Within HISS, intermetallic Mn₃Sn (space group P6₃/mmc, no. 194) (+2.4% shear strain between [0001] and [1-100]) is found to have a net magnetic moment μ of 2.8 μB per atom.
Within r2SCAN, Y2C3N6 (space group C2/m) (-1.2% biaxial strain in the (001) plane) is found to have an effective mass of electrons of 0.80 m0.
Within r2SCAN, intermetallic Nb₅Ag₂ (space group I4/mmm, no. 139) (-2.4% biaxial strain in the (110) plane) is found to have a cell volume per atom of 17 A^3/atom.
Ti2MoGe6 (space group C222) was studied in r2SCAN, where its Debye temperature (elastic) equals 508.5 K.
Within EV93, BaAg₂HfTeS₂Se (space group P1, no. 1) (remark: doubtful) is found to have an effective mass of electrons of 1.10 m0.
CS2 (space group Pbcn) was studied in PET-OMat-S+D3(BJ) (machine-learned potential), where its cell volume per atom equals 26 A^3/atom.
HfZr2PtS8 (space group P2/m) was studied in r²SCAN+D3(BJ), where its density ρ equals 5.260 g/cm3, its avg. NN distance rNN equals 2.490 Å, its cell length a equals 5.820 Å, its lattice parameter b equals 3.631 Å, its cell parameter along the c axis equals 12.14 Å and its cell angle beta (conventional cell) equals 90.96 °.
Within PBEsol, tetragonal SiS₂ (at 1.5 GPa) is found to have a cell volume per atom of 21 A^3/atom. Measurements on SiS2 (I-42d) at ambient pressure find a volume of 21.34 Å³/atom (diffraction).